Calculations on orthorhombic TaW in Cmmm, orthorhombic (biaxial ε_∥ = -3.6%, (100) plane) with EAM (force field) yield a cell volume per atom of 16.3 Å³ per atom.
Calculations on rhombohedral GaScAl2O6 in R3, rhombohedral (biaxial ε_∥ = -0.75%, (0001) plane) with PET-MAD-S 1.6+D3(BJ) (machine-learned potential) yield a strain energy of 1.699 meV atom⁻¹ and a mean in-plane stress σ_∥ (positive = tensile) of -3.828 GPa.
With EAM (force field), we obtain for cubic NiAgCuAl in F-43m, cubic a cell volume per atom of 14.3 Å³ per atom.
With SevenNet-0 (machine-learned potential), we obtain for orthorhombic FeCoPd2 in Pmmm, orthorhombic a Voigt–Reuss–Hill shear modulus of 39.13 GPa, an E_VRH of 105.6 GPa, a ν_H of 0.349, an aggregate compressional wave velocity V_P of 4.112 km s⁻¹, an isotropic aggregate V_S of 1.978 km s⁻¹ and a Debye temperature Θ_D from the average sound velocity of 277.4 K.
Calculations on RuCoNi2Al5 in Pmm2 (at 8 GPa) with DFT (PBEsol) yield an average DOS within approximately ±0.2 eV of the Fermi level of 0.813 states/eV per atom and an electron spin polarization in an energy window around E_F of -13.55 %.
With PBE+D3(BJ), we obtain for hexagonal Ti3MoS8 in P-6m2, hexagonal (+2.4% strain applied along the [11-20] axis) a cell volume per atom of 18.2 Å³ per atom.
Calculations on tetragonal In2Ga2Al3As7 in I-4m2, tetragonal with PET-OMAD-S (machine-learned potential) yield a single-crystal elastic constant C44 of 40.63 GPa, a ν_H of 0.285, a Vickers hardness H_V from an empirical formula of 4.711 GPa, an aggregate compressional wave velocity V_P of 4.668 km s⁻¹, an isotropic aggregate V_S of 2.560 km s⁻¹ and a Debye temperature Θ_D from the average sound velocity of 293.5 K.
Calculations on Sn2S3Se in Pmc21 (-1.2% uniaxial strain along [010]) with PBE+D3(BJ) yield a unit cell dimension a of 3.721 Å, a unit-cell edge length b of 6.337 Å, a cell length c of 11.86 Å, a ρ of 4.898 g/cm³, an average nearest-neighbour interatomic distance of 2.592 Å and a smallest first-neighbour distance of sulfur of 2.565 Å.
Calculations on rhombohedral WMoS3Se in R3m, rhombohedral (biaxial ε_∥ = -1.5%, (0001) plane) with rev-vdW-DF2 yield a unit cell dimension a of 3.157 Å, a cell length c of 37.82 Å, a ρ of 6.944 g/cm³, an average nearest-neighbour interatomic distance of 2.427 Å, a smallest first-neighbour distance of molybdenum of 2.407 Å and a d_max from Mo to its first coordination shell of 2.407 Å.
Calculations on tetragonal BaTe3 in P-421m, tetragonal with PET-OMat-S (machine-learned potential) yield an enthalpy of formation of -0.89 eV/atom.
With DFT (r2SCAN), we obtain for InGa5N6 in P3m1 an enthalpy of formation of -0.49 eV/atom.
With DFT (PBEsol), we obtain for monoclinic Sc3Y2N5 in C2/m, monoclinic a ρ of 5.104 g/cm³, an average nearest-neighbour interatomic distance of 2.266 Å, a unit cell dimension a of 10.88 Å, a unit-cell edge length b of 3.271 Å, a cell length c of 8.029 Å and a conventional unit cell angle β of 119.4 °.
Calculations on orthorhombic CaCl2 in Pnnm with DFT (PBEsol) yield a unit cell dimension a of 6.175 Å, a unit-cell edge length b of 6.413 Å, a cell length c of 4.119 Å, a ρ of 2.260 g/cm³, an average nearest-neighbour interatomic distance of 2.715 Å and a smallest first-neighbour distance of chlorine of 2.715 Å. When it is measured, a = 6.261, b = 6.429, c = 4.167 Å (298 K, X-ray powder diffraction, on the paper's own axes) and the density is 2.152 g/cm³ (C35).
Calculations on InN with PBE0 yield a theoretical minimum direct energy gap of 1.121 eV. In the lab, it shows a band gap of 0.7 eV (photoluminescence).
Calculations on a 2D slab of CoC2N2S2 with DFT (r2SCAN) (remark: doubtful) yield a conduction band minimum below the vacuum level of 5.08 eV.
Calculations on RbFe4SbO7 in P63mc with DFT (r2SCAN) yield a theoretical k-mesh bandgap (can be wider than the actual bandgap, values under 0.1 eV given as 0) of 0.00 eV.
Calculations on rhombohedral K3SbTe4 in R3c, rhombohedral (-0.8% strain applied along the [11-20] axis) with PW91 yield a direction-averaged hole mass m_h (harmonic mean) of 0.941 m_0.
With DFT (PBE), we obtain for rhombohedral InBN2 in R3m, rhombohedral a frequency of the lowest Γ-point optical mode (negative values denote imaginary frequencies) of 105.0 cm^-1.
With DFT (PBEsol), we obtain for monoclinic TiTaNbN3 in C2, monoclinic an average DOS within approximately ±0.4 eV of the Fermi level of 0.414 states/eV per atom.
With LAK, we obtain for orthorhombic ZrGe in Cmcm, orthorhombic an average DOS within approximately ±0.4 eV of the Fermi level of 0.320 states/eV per atom.
With DFT (r2SCAN), we obtain for tetragonal Ba3HfSn2O9 in P4/mmm, tetragonal (biaxial ε_∥ = -1%, (001) plane) a theoretical band gap E_g of 2.36 eV.
With DFT (PBEsol), we obtain for θ-Ni2Si in P63/mmc an enthalpy of formation of -0.59 eV/atom. In experiments on Ni2Si (anti-PbCl2 type, low-temperature form, Pnma), the formation enthalpy is -132 kJ/mol (298 K).
With MACE-MPA-0 (machine-learned potential), we obtain for Ir4SiGe3 in Cm a cell volume per atom of 16.0 Å³ per atom.
Calculations on Cs2CuScCl6 in P-3m1 with DFT (PBEsol) yield a frequency of the lowest Γ-point optical mode (negative values denote imaginary frequencies) of -25.42 cm^-1.